Calculated properties

We ran MACE-MPA-0 (machine-learned potential) on ZrWC2 (space group P-6m2) and found that its G_H is 139.7 GPa, its VRH-averaged elastic modulus E is 362.9 GPa, its second-order elastic constant C11 is 496.7 GPa, its second-order elastic constant C12 is 193.3 GPa, its second-order elastic constant C13 is 230.9 GPa and its second-order elastic constant C33 is 410.0 GPa. We ran GGA-PBE on In2AlP2As (space group Cm) and found that its density ρ is 4.294 g/cm3, its average nearest-neighbor distance is 2.480 Å, its unit-cell parameter a is 18.11 Å, its cell length b is 4.152 Å, its unit-cell parameter c is 8.314 Å and its β angle of the conventional unit cell is 103.3 degrees. When the (11-20) surface plane of ordered Ga0.4In0.6As (space group R3m) (4.2 Å thick film) is calculated with HSE06+D4, the CBM depth below vacuum is 3.39 eV. When the (111) surface of IrSn2 (space group Fm-3m) (14.7 Å film) is calculated with GGA-PBEsol, the work function is 4.37 eV. When neutral B(i) in Nb2CN (space group P-3m1) (simulation box of 48 atoms) is calculated with GGA-PBEsol, the DOS within ~0.4 eV of E_F is 0.359 states/eV per atom. When In(Ge) (site 1 of 2) in CuGaGe2O6 (space group R3) (on 1 of 8 sublattice sites) is calculated with DFT-LDA, the unit-cell parameter a is 5.005 Å, the unit-cell parameter c is 13.24 Å, the average nearest-neighbor distance at the 6-coordinate dopant site is 2.106 Å and the relative change in mean atomic volume is 2.224 %. We ran r²SCAN on the (11-20) surface plane of MoSiC2 (space group P6_3mc) (6.2 Å thick film) and found that its DOS within ~0.2 eV of E_F is 0.310 states/eV per atom. Experiment gives VN (Fm-3m) a volume of 8.77 Å³/atom (diffraction). When WC-type VN (space group P-6m2) is calculated with GGA-PBEsol, the V/N is 8.4 Å³/atom.